Formula & Symmetry & System & lab value & Functional & Remark & Result \\
\hline
Ga2Si2S7 & C2/m & - & - & GW (G0W0 from HSE06) & - & calculated minimum direct band gap 2.876 eV \\
InGa3Al2As2Sb4 & P1 & -1% uniaxial strain along [010] & - & HSE12 & - & calculated minimum direct band gap 1.284 eV \\
tetragonal CGe9 & I-4, no. 82 & - & - & M06-2X & - & calculated minimum direct band gap 3.700 eV \\
orthorhombic As2K2Sn & Ibam, no. 72 & +1.6% uniaxial strain along [010] & - & DSH & - & calculated minimum direct band gap 2.103 eV \\
tetragonal ordered In0.5Ga0.5BN2 & I-42m, no. 121 & - & - & DD-r2SCANH & - & calculated minimum direct band gap 3.666 eV \\
monoclinic SSe2 & C2, no. 5 & - & - & HSE06+D3 & doubtful: it relaxed to a cell whose proportions differ from the given one's by over 8% & calculated minimum direct band gap 2.869 eV; arithmetic mean of the Voigt and Reuss shear moduli 7.05 GPa; VRH-averaged elastic modulus E 17.48 GPa; Voigt-Reuss-Hill Poisson ratio ν_VRH 0.240 \\
triclinic AsSe4Tl3Zn & P1, no. 1 & +1% biaxial strain in the (001) plane & - & LDA & doubtful: the gap is so narrow that the bands may be crossed or inverted & calculated minimum direct band gap 0.128 eV \\
C16H10ZnN4O2 & P-1 & +1.2% uniaxial strain along [100] & - & vdW-DF & - & calculated minimum direct band gap 2.616 eV \\
orthorhombic As2Ba2Hg & Cmc21, no. 36 & -0.8% biaxial strain in the (001) plane & - & evGW@r2SCAN & - & calculated minimum direct band gap 0.489 eV \\
tetragonal Ca3O7Sn2 & I4/mmm, no. 139 & - & - & r²SCAN & - & calculated minimum direct band gap 3.688 eV \\
In4Al2P3As3 & P3m1 & - & - & HSE & - & calculated minimum direct band gap 1.431 eV; median of the optical transition energies 4.786 eV \\
scheelite-type lead(II) tungstate & I41/a, no. 88 & - & band gap = 3.9 eV (scheelite) & LC-ωPBE & - & calculated minimum direct band gap 9.390 eV \\
monoclinic ordered Pb2SnS1.5Se1.5 & Cm, no. 8 & - & - & HSE06@PBE & doubtful: the gap is so narrow that the bands may be crossed or inverted & calculated minimum direct band gap 0.156 eV \\
PtHgF6 & R-3 & +1.6% uniaxial strain along [0001] & - & GLLB-SC & - & calculated minimum direct band gap 3.257 eV \\
tetragonal OSeZn2 & P-4m2, no. 115 & - & - & WC & - & calculated minimum direct band gap 0.274 eV \\
InSbF6 & C2/m & - & - & DD-PBE0 & - & calculated minimum direct band gap 6.416 eV \\
tetragonal ordered Mg0.125Zn0.875Te & I-42m, no. 121 & - & - & r²SCAN & - & calculated minimum direct band gap 1.885 eV \\
wurtzite magnesium telluride & - & +3.6% shear strain between [1-100] and [11-20] & unstrained MgTe (β, wurtzite, P63mc): band gap = 3.49 eV (direct) & WC & - & calculated minimum direct band gap 2.288 eV \\
LaPtSbO6 & P312 & -0.8% biaxial strain in the (10-10) plane & - & HSE & - & calculated minimum direct band gap 4.326 eV; ΔE vs. the undeformed cell 1.350 meV atom⁻¹; mean in-plane normal stress in the tension-positive convention -1.738 GPa \\
rock-salt yttrium mononitride & - & +1.6% biaxial strain in the (110) plane, other dimensions held & unstrained YN (Fm-3m): smallest direct gap = 1.45 eV (powder, optical absorption edge) & GW (G0W0 from r2SCAN) & - & calculated minimum direct band gap 1.306 eV \\
eta-uranyl oxide & - & +1.8% shear strain between [100] and [010] & unstrained UO3 (P21): band gap = 2.17 eV (experimental value quoted from Idriss) & LDA+U & - & calculated minimum direct band gap 2.927 eV \\
orthorhombic ordered In0.25Ga0.75P0.25Sb0.75 & Amm2, no. 38 & - & - & PBE0 & - & calculated minimum direct band gap 1.252 eV; median of the optical transition energies 4.594 eV \\
In5P4Sb & I-4m2 & -0.75% uniaxial strain along [001] & - & GGA-PBEsol & doubtful: the gap is so narrow that the bands may be crossed or inverted & calculated minimum direct band gap 0.043 eV \\
monoclinic GeO3Si & P2/c, no. 13 & on the lattice of SnSiO3 & - & DD-RSH-CAM & - & calculated minimum direct band gap 5.778 eV \\
monoclinic C3Ge6Si5 & Cm, no. 8 & +2% uniaxial strain along [001] & - & HSE & doubtful & calculated minimum direct band gap 0.236 eV \\
InGaSSe & R3m & -1.6% biaxial strain in the (0001) plane & - & GW (G0W0 from r2SCAN) & - & calculated minimum direct band gap 2.168 eV \\
tetragonal Cl2Ni2O & I41/amd, no. 141 & - & - & GGA-PBEsol & doubtful: the gap is so narrow that the bands may be crossed or inverted & calculated minimum direct band gap 0.424 eV \\
C10H12N2O8Se2 & P-1 & - & - & vdW-DF-C09 & - & calculated minimum direct band gap 3.218 eV \\
trigonal ordered In0.75Ga0.125Al0.125N & P3m1, no. 156 & +2.4% biaxial strain in the (0001) plane, other dimensions held & - & HSE06@PBE & - & calculated minimum direct band gap 1.053 eV \\
monoclinic C6H6IP & P21/m, no. 11 & at 2 GPa & - & HSE06+D3 & - & calculated minimum direct band gap 3.688 eV \\
scheelite-type YVO4 & I41/a & +2.4% biaxial strain in the (100) plane, other dimensions held & unstrained YVO4 (I41/amd): band gap = 3.5 eV & HSE & - & calculated minimum direct band gap 4.446 eV; mean in-plane normal stress in the tension-positive convention 7.159 GPa \\
tetragonal hafnium dioxide & P42/nmc, no. 137 & +1.5% shear strain between [001] and [110] & unstrained HfO2 (phase not stated): smallest direct gap = 5.9 eV & r2SCAN0 & - & calculated minimum direct band gap 7.578 eV \\